Formula, Space group, System, Functional, V/N [Å3/atom], observed
orthorhombic InS, Pnnm, started as P21/c, PBEsol, 22.9, volume = 23.29 Å³/atom (diffraction)
B2 RuAl, "Pm3̄m, No. 221", -, AM05, 13.2, volume = 13.39 Å³/atom (diffraction)